Within HSE06 hybrid DFT, Rb2PtICl3 (Amm2) is found to have a theoretical E_g of 2.65 eV.
Within PBEsol, at 300 K with vibrations, ThAu2Al2 (I4/mmm) is found to have a PBEsol volume at 300 K including vibrational effects of 20.20 Å^3/atom.
Within r²SCAN+rVV10, Ge2SeBr2 (Pmn21) is found to have a conduction-band density of states effective mass of 1.23 m₀, a m*_e along the lightest axis of 0.30 m₀, a largest principal value of the conduction-band effective mass tensor of 8.08 m₀, an energy separation to the next conduction band at the CBM of 0.00 eV, a valence-band DOS effective mass of 1.30 m₀ and a hole effective mass in the lightest direction of 0.23 m₀.
BaB2S4 (P4/nbm) (temperature: 300) was studied in Boltzmann equation in PET-MAD, on a structure that the potential relaxed and DFT didn't, where its average phonon thermal conductivity at 300 K from Boltzmann transport with an ML potential equals 7.98 W/(m K), its highest principal lattice thermal conductivity at 300 K from the Peierls–Boltzmann equation with a machine-learned force field equals 18.92 W/(m K), its lowest principal lattice thermal conductivity (LTC) at 300 K from a phonon BTE calculation with a machine learning potential (MLP) equals 2.52 W/(m K), its κ_L anisotropy (max/min) at 300 K from the phonon BTE with an ML potential equals 7.52, its direction-averaged LTC in the isotopically pure limit at 300 K (MLP-based phonon BTE) equals 8.48 W/(m K) and its average phonon broadening relative to mode frequency at 300 K from the BTE with a machine-learning force field equals 1.7 %.
Within HSE06 hybrid DFT, PtHf2Se4S2 (P-3m1) is found to have a theoretical smallest valence-to-conduction band separation at the same k-point of 1.78 eV.
Within r2SCAN meta-GGA, rhombohedral perovskite KNbO3 is found to have a max(⟨m_e*⟩, ⟨m_h*⟩) of 2.02 m₀ and a mean effective mass ratio max(m_e*, m_h*)/min(m_e*, m_h*) of 1.97.
BaBr2Cl4 (I422) was studied in r2SCAN meta-GGA, where its mean atomic volume equals 32.6 Å^3/atom.
Within r2SCAN meta-GGA, NaZnP (Pnma) is found to have a conduction-band effective mass of 0.40 m₀.
YSnPSe (R3m) was studied in r²SCAN+rVV10, where its net magnetic moment μ equals 0.00 μB per atom.
YHO (Pnma) was studied in r²SCAN+D4, where its net magnetic moment μ equals 0.00 μB per atom.
CsZrIBr6 (P-1) was studied in HSE06 hybrid DFT, where its theoretical smallest valence-to-conduction band separation at the same k-point equals 2.55 eV.
CaCd(SeCN)4 (P-1) was studied in r2SCAN meta-GGA, where its theoretical E_g equals 3.27 eV.
Within r2SCAN meta-GGA, 3R-CuAlO2 is found to have a r2SCAN high-frequency relative permittivity of 5.25. Experimentally, it has an electronic permittivity of 3.6 (single crystal, along c, refractive index from interference fringes).
Within r2SCAN meta-GGA, LaZnAsTe (R3m) is found to have a high-frequency dielectric constant of 12.13.
BiSBr (P3m1) was studied in r²SCAN+rVV10 with independent particles and r²SCAN+rVV10's gap, where its IPA optical dielectric constant equals 8.17 and its spread of the absorption onset energy E_onset between polarisations equals 0.03 eV.
Li4TcRhSi2 (P-4m2) was studied in r2SCAN meta-GGA, where its mean atomic volume equals 13.3 Å^3/atom.
Ti3Mo2Cd (P-3m1) was studied in r2SCAN meta-GGA, where its mean atomic volume equals 16.4 Å^3/atom.
TaRu2B2 (P31) was studied in r2SCAN meta-GGA, where its v_F (rms) equals 1.37 10⁵ m/s.
Within r²SCAN+rVV10, Pb3O(BO3)F (Pbcm) is found to have a theoretical smallest valence-to-conduction band separation at the same k-point of 2.57 eV.
Mg2ZnBN3 (P-6m2) was studied in an independent-particle absorption spectrum (r²SCAN+rVV10, shifted to HSE06's gap), where its optical anisotropy Δn (589 nm) equals 0.144, its optical constant n at 589 nm equals 2.22 and its theoretical offset of the absorption edge above E_g equals 0.03 eV.
Within linear response in r²SCAN, Th2Pb (I4/mcm) is found to have a r2SCAN electron-phonon coupling strength of 0.31.
Within evGW0 from r²SCAN, Li4Sr3Si2N6 (C2/m) is found to have an E_g^dir (evGW₀) of 4.01 eV.
Within GGA-PBEsol, HfRh2Pd (P4/mmm) (wavelength: 633, thickness: 10) is found to have a plasma energy (minimum over polarisation directions) of 5.17 eV, a ratio of the two largest principal plasma energies (smaller/larger) of 1, a R at 633 nm of 43 %, a Q_LSP (−ε′/ε″) at 633 nm of 0.00, a CIELAB lightness of 75 and an a* value of -2.
Within G₀W₀@r²SCAN, LiSi2N3 (Cmc21) is found to have a lowest direct QP gap from one-shot GW starting from r2SCAN of 7.88 eV and a lowest direct bandgap relative to the fundamental bandgap (one-shot GW from r2SCAN) of 0.45 eV.
Within r²SCAN+rVV10, BaMg2Cd4 (I4/mmm) is found to have a calculated density of 6.10 g/cm3, a formation energy with respect to competing phases of -9 meV per atom, a cohesive energy (E_coh) of 1.85 eV/atom and a density of states at the Fermi level of 0.32 per eV per atom.
Within r²SCAN+rVV10, from the Fermi surface, CsPd5BiS2 (P4/mmm) is found to have a ⟨ħω_p⟩ of 3.62 eV.
ScNi4SnH (F-43m) was studied in r2SCAN meta-GGA, where its heat of formation equals -0.33 eV/atom.
Within r2SCAN meta-GGA, LiCaAl (Imma) is found to have a net magnetic moment μ of 0.00 μB per atom.
BaPb4Se5 (I4/mmm) was studied in HSE06 hybrid DFT, where its theoretical smallest valence-to-conduction band separation at the same k-point equals 1.30 eV.
BaInAl3 (I4mm) was studied in r²SCAN, for the best-conducting or the mean polarisation (remark: above a zero of ε1 at 1.23 eV that is too damped to count), where its lowest plasmon resonance energy (max-conductivity or avg. polarization) equals 11.72 eV.
Within r²SCAN+rVV10, RbK2CuS2 (C2/c) is found to have a mean atomic volume of 30.9 Å^3/atom.
Within r²SCAN+rVV10, for the best-conducting or the mean polarisation, YBi2Te (P4/nmm) is found to have a lowest plasmon resonance energy (max-conductivity or avg. polarization) of 15.63 eV.